ScAlO3 (P21/m), +3% biaxial strain in the (100) plane, other dimensions held by SCAN0 -> theoretical direct gap E<sub>g</sub>,dir 7.611 eV
Au<sub>3</sub>Bi<sub>2</sub>CsKNa (R3m, rhombohedral) by r2SCAN+SOC (remark: doubtful: the gap is so narrow that the bands may be inverted) -> m<sub>h</sub>* (harmonic average over directions) 0.085 m_e
FeInMn<sub>2</sub> (F-43m, cubic) by DFT-r2SCAN (remark: not the ground state; doubtful; without LO-TO splitting) -> highest optical phonon frequency at Γ 212 cm^-1
LaMg<sub>2</sub>Si<sub>2</sub> (I4/mmm, tetragonal) by WC -> DOS near E<sub>F</sub> (about ±0.2 eV) 0.460 states/eV per atom
AgCuSb (P4/nmm, tetragonal) by DFT-r2SCAN -> calculated density 8.784 g/cm^3, average nearest-neighbour interatomic distance 2.663 Å, cell length a 4.109 Å, lattice constant c 6.563 Å, average Cu-site bond length (9 nearest neighbors) 2.820 Å
CdGe<sub>4</sub>Mg (P2/m, monoclinic) by HSEsol+SOC -> V/N 21 Å³ per atom
CsCl-type InPd, under biaxial strain of +1% in the (111) plane by DFT-r2SCAN -> V/N 18 Å³ per atom
Ag2CdSiS4 (Pmn21), +1.6% biaxial strain in the (010) plane, other dimensions held by PET-OMAD-S+D3(BJ) (machine-learned potential) -> energy difference ΔE with respect to the unstrained lattice 4.592 meV per atom, mean in-plane normal stress in the tension-positive convention 2.174 GPa
NaPS<sub>2</sub> (Cc, monoclinic) by DFT-r2SCAN -> calculated density 2.127 g/cm^3, average nearest-neighbour interatomic distance 2.275 Å, cell length a 12.47 Å, b-axis length 5.754 Å, lattice constant c 5.545 Å, β (conventional cell) 112.0 °
CoMo<sub>2</sub>NiTi<sub>8</sub> (I4/mmm, tetragonal) by DFT (LDA) -> DOS near E<sub>F</sub> (about ±0.4 eV) 1.417 states/eV per atom
OsSb2 (Pnnm) by revTPSS -> theoretical direct gap E<sub>g</sub>,dir 0.834 eV
Al<sub>3</sub>CuFeRu (I4/mmm, tetragonal) by DFT-HSE06 -> theoretical electronic band gap 0.0 eV
BiSSbTe<sub>2</sub> (Cm, monoclinic), +2% strain along [010], no Poisson relaxation by rVV10 (remark: without LO-TO splitting) -> highest optical phonon frequency at Γ 196 cm^-1
HfMgO<sub>3</sub> (R-3, rhombohedral), fixed CdHfO<sub>3</sub> cell by N12-SX -> theoretical direct gap E<sub>g</sub>,dir 6.493 eV
As<sub>2</sub>GaIn<sub>2</sub>Sb (P-3m1, trigonal) by MN15-L -> DOS near E<sub>F</sub> (about ±0.2 eV) 0.431 states/eV per atom
Ba<sub>2</sub>FN (R-3m, rhombohedral) by DFT (LDA) -> V/N 22 Å³ per atom
C<sub>3</sub>Cr<sub>2</sub>Ti<sub>2</sub> (C2/m, monoclinic) by DFT-PBEsol -> elastic-constant Debye temperature T<sub>D</sub> 756.7 K
Al<sub>4</sub>AsGa<sub>2</sub>Sb<sub>5</sub> (P3m1, trigonal) by DFT-r2SCAN -> average electron effective mass 0.10 m_e
RbLiZnTe2 (P3m1) by mBJ+SOC -> average electron effective mass 0.24 m_e
CuMg<sub>2</sub>Sc (P4mm, tetragonal) by DFT-HSE06 -> theoretical electronic band gap 0.0 eV
rock-salt MgTe by r2SCAN+rVV10 -> theoretical direct gap E<sub>g</sub>,dir 2.849 eV; vs observed: MgTe (F-43m): band gap 3.5 eV (quoted in the Experimental column of Table 1)
LiSrP (P63/mmc) by DFT-HSE06 -> theoretical direct gap E<sub>g</sub>,dir 2.174 eV
HfLi<sub>2</sub>Zr (P4mm, tetragonal) by WC -> formation energy from the elements 0.1 eV atom⁻¹
BiO<sub>5</sub>V (C2/c, monoclinic), fixed VSbO<sub>5</sub> cell by DFT-HSE06 -> theoretical electronic band gap 2.6 eV